Formula & Space group & Method & Rigidity modulus [GPa] & Modulus of elasticity in tension [GPa] & observed \\
\hline
BeGeN$_{2}$ & Pmc2$_{1}$ & DFT-r2SCAN & 159 & 381 & - \\
ZnNiMnO$_{4}$ & Imma & r2SCAN+U & 72.3 & 192 & - \\
CaRhIn$_{4}$ & Pmma & DFT-r2SCAN & 38 & 97 & - \\
CdInGaTe4 & I-4 & DFT-r2SCAN & 16.2 & 40.8 & - \\
AgCdInS$_{3}$ & Cm & DFT-r2SCAN & 15 & 42 & - \\
Ta$_{6}$Nb$_{3}$Ru & P2$_{1}$/m & DFT-r2SCAN & 56 & 154 & - \\
Ca$_{3}$Ni$_{4}$Ge$_{4}$ & I-43m & DFT-r2SCAN & 44 & 114 & - \\
Ca8NiPt7F48 & R-3 & DFT-r2SCAN & 14 & 35 & - \\
Cu3Pt2Tb & No. 191 & DFT-r2SCAN & 62 & 164 & - \\
ordered HgGe$_{0.5}$Si$_{0.5}$P$_{2}$ & I-4 & r2SCAN+rVV10 & 43 & 109 & - \\
rock-salt MnTe & - & DFT-r2SCAN & 34 & 84 & MnTe (F-43m): Young's modulus = 34 GPa (film, nanoindentation on the) \\
LuPdGa$_{2}$ & Cmcm & DFT-PBEsol & 56 & 146 & - \\
ScAl$_{2}$Ge & I4/mmm & DFT-r2SCAN & 71 & 169 & - \\
AlSnO$_{3}$ & P-31m & DFT-r2SCAN & 50 & 131 & - \\
LaPtO$_{3}$ & Pbcm & DFT-r2SCAN & 47 & 123 & - \\
Mn$_{3}$Ga$_{2}$O$_{8}$ & C2/m & DFT-r2SCAN & 64 & 165 & - \\
LaNiGa & P21/c & r2SCAN+rVV10 & 26 & 69 & - \\
HfOsSi & Ima2 & DFT-r2SCAN & 132 & 334 & - \\
Y$_{3}$Al & Pm-3m & DFT-r2SCAN & 32 & 80 & - \\
Cs2Mg3SnP4 & Ibam & DFT-r2SCAN & 18 & 45 & - \\
AgCuCdSiTe4 & I-4 & r2SCAN+rVV10 & 18 & 49 & - \\
Hg$_{5}$Ga$_{2}$Se$_{8}$ & I-4m2 & r2SCAN+rVV10 & 16 & 42 & - \\
Rb$_{3}$AgPb$_{4}$ & Pmmn & DFT-r2SCAN & 7 & 18 & - \\
LiAgTiF$_{6}$ & P-31c & r2SCAN+rVV10 & 16 & 42 & - \\